DFT results

| compound | space group | measured | functional | result |
|---|---|---|---|---|
| CuMn2O5 | C2/c | - | r2SCAN+U | largest local moment 2.57 μB; magnetisation μ_0M 0.75 T; energy of the lowest non-ferromagnetic order relative to the ferromagnetic state -52 meV per magnetic atom |
| Ag2CdSnTe4 | No. 121 | - | HSE06+D3 | calculated bandgap 0.70 eV |
| IPZn2 | No. 122 | - | HSE | calculated bandgap 2.74 eV |
| CdI2-type germanium(II) iodide | - | - | PBEsol, with HSE06's band energies | acoustic scattering fraction of the p-type resistivity ρ_ac/ρ (nearest 5%) 15 %; momentum scattering time of holes 6 fs; mobility of holes in the c direction for tetragonal, trigonal or hexagonal symmetry 13 cm²/(V s); full-matrix-element hole mobility along the axis where it is largest 13 cm²/(V s); magnitude of the Seebeck coefficient at a hole concentration of 10¹⁸ cm⁻³ in that model 560 uV/K; density of states effective mass m*_d of holes from HSE06 bands 1.45 m₀ |
| LuMoO4 | No. 15 | - | r²SCAN | theoretical density 7.91 g/cc; E_compound − E_competing phases 12 meV per atom; E_coh per atom 6.44 eV per atom |
| Sr2N (distrontium nitride) | No. 166 | - | r²SCAN | line resistivity at 8 nm linewidth and 300 K (square cross-section, r2SCAN with any spin-orbit coupling correction) 28.4 micro-ohm cm; Drude relaxation time at room temperature (r2SCAN, with any spin-orbit correction) 84.3 fs; phonon-limited resistivity at 77 K from the Ziman formula (r2SCAN, including any spin-orbit correction) 1.16 micro-ohm cm; plasma energy ħω_p calculated with r2SCAN, including any SOC shift 2.61 eV; phonon-limited TCR at room temperature (r2SCAN, including any SOC correction) 0.384 % per K; ratio of the largest to the smallest principal resistivity 16.22 |
| Au2Mg | No. 63 | - | G₀W₀@r2SCAN | G0W0 quasiparticle lifetime of electrons 2 eV above the Fermi level 16.3 fs; single-shot GW inelastic MFP of excited electrons at 2 eV 20.3 nm; single-shot GW inelastic MFP of excited electrons at 5 eV 3.72 nm; quasihole lifetime at 2 eV from one-shot GW 14.7 fs; G0W0 hole inelastic mean free path at 2 eV 11.6 nm |
| S2Te2Y3 | No. 12 | - | r2SCAN+rVV10 | shear modulus 31 GPa; elastic modulus 79 GPa |
| HgK2Se4Sn(1 1 0) surface | No. 121 | - | r2SCAN+rVV10 | surface energy 0.35 J m-2 |
| monoclinic dirubidium molybdate | - | volume = 20.24 Å³/atom (diffraction) | r²SCAN | volume per atom 20.2 Å³ per atom |
| As4Ca3In2(0 1 0) surface | No. 58 | - | r2SCAN+rVV10 | surface energy 0.86 J m-2 |
| Al2Ni | No. 139 | - | linear response in r2SCAN | λ_e-ph 0.30 |
| Ag2BeSnTe4 | I-4 | - | r²SCAN | volume per atom 30.3 Å³ per atom |
| S3SeSr4 | No. 12 | - | Boltzmann equation in r2SCAN+rVV10 | fraction of the phonon thermal conductivity carried by interband tunneling at room temperature (r2SCAN BTE) 1.99 %; anisotropy factor κ_lat(max)/κ_lat(min) at room temperature from the BTE with the r2SCAN meta-GGA 1.20; lowest principal lattice thermal conductivity at room temperature from the phonon Boltzmann equation with r2SCAN force constants 6.73 W m⁻¹ K⁻¹; r2SCAN BTE mode-averaged phonon linewidth normalized by frequency at room temperature 1.01 %; mean phonon thermal conductivity κ_ph at room temperature calculated using r2SCAN with van der Waals corrections 7.5 W m⁻¹ K⁻¹ |
| Ni3Sb4Zr3 | No. 220 | - | r2SCAN+rVV10 with the gap of HSE06, with independent particles | extinction coefficient k of the film at 193 nm 2.42; refractive index n of the film at 193 nm 1.81 |
| InPrSr2Te5 | No. 36 | - | r2SCAN+rVV10 | lightest principal electron mass 0.17 m₀; effective electron mass m_n* in the direction of largest mass 10.97 m₀; m*_DOS,e 0.55 m₀; energy of the next band above the CBM at the same k-point, relative to the CBM 0.23 eV; minimum interband spacing to the next-higher band over near-edge electron states 0.16 eV; energy of the lowest opposite-spin conduction state above the conduction band minimum 0.00 eV |